Computed values

Calculations on monazite-type O₄SeSr with r²SCAN yield a net magnetic moment μ of 0.00 μ_B/atom.
Calculations on Ge₃Ir₂Tb₃ [Cmcm, #63] with r²SCAN yield a G-modulus of 56 GPa and a tensile modulus of 144 GPa.
Calculations on B₂Co₆Ga [Immm, #71] with r²SCAN yield a crystal density of 8.53 g/cm³, an energy relative to competing phases of 75 meV atom⁻¹, a cohesive energy per atom of 4.94 eV atom⁻¹ and a density of states at the Fermi level of 0.74 per eV per atom.
With r²SCAN+rVV10, we obtain for Bi₆La₂NiS₂SrY₅ [P6₃mc, #186] a bulk modulus B of 64 GPa.
Calculations on CuPd₂ [Immm, #71] with RPBE yield a RPBE ΔE_ads(*O) of 1.29 eV, a *OH adsorption energy ΔE from RPBE of 0.71 eV and an E_ads(O) − E_ads(OH) (RPBE) of 0.57 eV.
With GGA-PBEsol, we obtain for Mg4MnRh6P6 [Im-3m] a net magnetic moment μ of 0.04 μ_B/atom.
With r²SCAN, we obtain for Ag₁₅Cd₄O₂₀ [R3c, #161] a crystal density of 7.57 g/cm³, an energy relative to competing phases of 19 meV atom⁻¹, a cohesive energy per atom of 3.03 eV atom⁻¹ and a density of states at the Fermi level of 0.35 per eV per atom.
Calculations on the (011) surface plane of kotoite-type B₂Mg₃O₆ with r²SCAN+rVV10 yield a specific surface energy of 1.09 J/m2.
Calculations on the (110) surface plane of MoWZr [Imma, #74] with GGA-PBEsol yield a work function of 3.98 eV.
With r²SCAN+U, we obtain for Li3Zn14Ni13Si2O32 [C2/m] a computed E_gap of 0.51 eV.
Calculations on CdSiP2 [P41212] with r²SCAN+rVV10 yield a net magnetic moment μ of 0.00 μ_B/atom.
Calculations on In₂N₃Nb₄ [P6̄m2, #187] with r²SCAN yield an energy relative to competing phases of 122 meV atom⁻¹ and a density of states at the Fermi level of 0.37 per eV per atom.
With HSE06 with spin-orbit coupling where it matters, at 300 K, we obtain for BaPbS₂ [P2₁/c, #14] a hole density-of-states effective mass (HSE06) of 0.76 m0.
With r²SCAN, we obtain for the (100) surface of SrCa(SO4)2 [P-1] a specific surface energy of 0.39 J/m2.
Calculations on W₃ZnZr [P4mm, #99] with r²SCAN yield a net magnetic moment μ of 0.00 μ_B/atom.
With the study of a defect (r²SCAN+rVV10, against HSE06's band edges), we obtain for B on C's site in 2H-SiC [P63mc] a mid-gap defect formation energy in the most favourable chemical-potential limit of 1.31 eV.
With r²SCAN, we obtain for BC₁₆Ga₁₅V₄₈ [Pmm2, #25] a net magnetic moment μ of 0.00 μ_B/atom.
Calculations on AgBeNaS₄Si [Pc, #7] with r²SCAN yield a crystal density of 3.09 g/cm³, an energy relative to competing phases of 33 meV atom⁻¹ and a cohesive energy per atom of 3.93 eV atom⁻¹.
With r²SCAN, we obtain for Ge₂IrNi [P2₁/c, #14] a crystal density of 11.29 g/cm³, an energy relative to competing phases of -41 meV atom⁻¹, a cohesive energy per atom of 5.24 eV atom⁻¹ and a density of states at the Fermi level of 0.10 per eV per atom.
Calculations on Nb₄O₁₁Tl₂ [C2/c, #15] with r²SCAN+rVV10 yield a G-modulus of 63 GPa and a tensile modulus of 167 GPa.
With r²SCAN+U+rVV10, we obtain for the (11-2) surface of CuNO3 [Cc] a specific surface energy of 0.35 J/m2.
Calculations on RuSn₄Sr [I4/mcm, #140] with r²SCAN yield a V/N of 26.8 Å³/atom.
In experiments on SrCN2 (R-3m), the volume is 17.12 Å³/atom (293 K, diffraction). With HSEsol, we obtain for beta-SrCN2 [R-3m] a V/N of 16.8 Å³/atom.
With r²SCAN+rVV10, we obtain for Ac3TlO [Pm-3m] a bulk modulus B of 60 GPa.
Calculations on Al₂Ir₂Zn [P3̄m1, #164] with r²SCAN yield an enthalpy of formation of -0.61 eV atom⁻¹.
Calculations on Hf₃N₅RbTi [P3m1, #156] with r²SCAN yield a net magnetic moment μ of 0.00 μ_B/atom.
Calculations on LaCo3 [Pnma] with r²SCAN yield a largest atomic magnetic moment of 1.84 Bohr magnetons, a μ0M of 0.74 T, an absolute DOS spin polarization at EF of 38 % and a min(E_non-FM) − EFM of 68 meV per magnetic atom.
Calculations on the (011̄8) surface plane of Ba₃Se₂SrTe₂ [R3̄m, #166] with the study of adsorption in HSE06+D4 (starting from r²SCAN+rVV10's structures) yield an energy change on oxygen adsorption using the HSE06 hybrid functional with Grimme's D4 dispersion of 1.56 eV, an energy change on sulfur adsorption using the HSE06 hybrid functional with Grimme's D4 dispersion of 0.13 eV and a ΔE_O* − ΔE_S* at the HSE06-D4 level of 1.43 eV.
With r²SCAN, we obtain for CoSbTe [Pmn2₁, #31] a net magnetic moment μ of 0.00 μ_B/atom.
Calculations on B₅Ga₁₈GdN₂₄ [P1, #1] with r²SCAN yield a V/N of 10.7 Å³/atom.
Calculations on Al₂C₇N₂Si₇ [P3m1, #156] with HSE yield a computed E_gap of 1.11 eV.
With r²SCAN+rVV10, we obtain for CuN₂O₆ [P2₁/c, #14] a G-modulus of 8 GPa and a tensile modulus of 20 GPa.